Compound & Space group & Case & measured & Method & Remark & Result \\
\hline
AgBiW2O8 & C2/m & (110) surface & - & band alignment (HSE06, as a correction to r²SCAN) & - & limiting energy barrier from InP at the lowest-energy facet with the HSE06 hybrid functional 0.81 eV \\
Sc3SiTe2 & C2/m & - & - & r²SCAN+rVV10 & - & bulk elastic modulus 72 GPa \\
InGe2Te3 & Immm & - & - & r²SCAN+rVV10 & - & magnetic moment 0.00 Bohr magnetons per atom \\
calcium chromite spinel & - & - & CaCr2O4 (phase not stated): density 4.8 g/cm³ (pycnometry) & r²SCAN+U & - & mass density 4.21 g/cm3; E_hull (compound itself excluded from the hull) 67 meV/atom \\
B3 beryllium sulfide & - & - & formation enthalpy -56.1 kcal/mol, or -1.22 eV/atom (sphalerite, powder) & r²SCAN+rVV10 & - & enthalpy of formation -1.24 eV/atom \\
Th3RuI3 & #11 & - & - & r²SCAN+rVV10 & - & magnetic moment 0.00 Bohr magnetons per atom \\
silver niobate (AgNbO3) & #12 & - & - & DD-RSH-CAM with spin-orbit coupling & - & calculated DD-RSH-CAM Eg(min. direct) − Eg(fundamental) 0.07 eV \\
L10 NiCu & - & (101) surface, slab: large & - & DFT (r2SCAN) & - & r²SCAN adsorption energy of H2O -0.47 eV; r²SCAN adsorption energy of NH3 -0.86 eV; ΔEad(H2O) − ΔEad(NH3) from DFT with r²SCAN 0.393 eV \\
CaMnGe2O6 & C2/c & (110) surface & - & r²SCAN+U & - & E_vac − E_VBM 5.84 eV \\
perovskite potassium zinc fluoride & - & - & - & hybrid DFT (HSE06) & - & calculated band gap Eg 6.28 eV \\
Co7Ge8NbTe8 & #1 & - & - & DFT (r2SCAN) & - & mass density 7.89 g/cm3; E_hull (compound itself excluded from the hull) 126 meV/atom; cohesive energy of the solid 3.77 eV/atom \\
Ba8Ge7O20(CO4) & P1 & - & - & hybrid DFT (HSE06) & - & average volume per atom 16.8 Å3/atom \\
Rb2Bi(IO3)5 & #39 & - & - & r²SCANh & - & magnetic moment 0.00 Bohr magnetons per atom \\
HfVGe & I4/mmm & (110) surface & - & DFT (r2SCAN) & - & E_surf 2.09 J/m^2 \\
Ba24MnVW6O48 & #225 & non-spin-polarized & - & hybrid DFT (HSE06) & - & calculated band gap Eg 1.21 eV \\
Be2Pb2SbP3 & C2 & - & - & DFT (r2SCAN) & - & average volume per atom 22.8 Å3/atom \\
BiIrS & #198 & - & - & hybrid DFT (HSE06) & - & calculated direct gap Eg^dir 1.76 eV \\
Sr2CdAs2 & #36 & - & - & hybrid DFT (HSE06) & - & calculated direct gap Eg^dir 1.20 eV; calculated band gap with SOC 1.14 eV \\
LaSbS3 & #14 & - & - & r²SCAN+rVV10 & - & modulus of rigidity 17 GPa; Young's modulus of elasticity 43 GPa \\
CoNi7Si8 & #2 & - & - & r²SCAN, from the Fermi surface & - & average plasma frequency 3.87 eV \\
U2Al & C2/m & (201) surface & - & DFT (r2SCAN) & - & vacuum work function 3.47 eV \\
Sr5Al3F19 & I4/m & - & - & an estimate of Ce³⁺'s light (r²SCAN+U ΔSCF and a learned potential's force constants) & - & estimated Stokes shift for trivalent cerium 0.37 eV; predicted full width at half maximum of each of the two Ce³⁺ emission sub-bands at 300 K 234 meV \\
Gd2SnI2 & P-3m1 & - & - & r²SCAN+rVV10 & - & enthalpy of formation -1.28 eV/atom \\
Li2WO4-IV & C2/c & - & Li2WO4 (R-3): optical gap 4.1 eV (direct-transition Tauc fit, Kubelka-Munk Tauc plot) & G0W0 with the Bethe-Salpeter equation (from r²SCAN) & estimated for the indirect exciton, with the direct one at 4.53 eV & calculated optical gap E_opt from G_0W_0 plus the Bethe-Salpeter equation 4.41 eV \\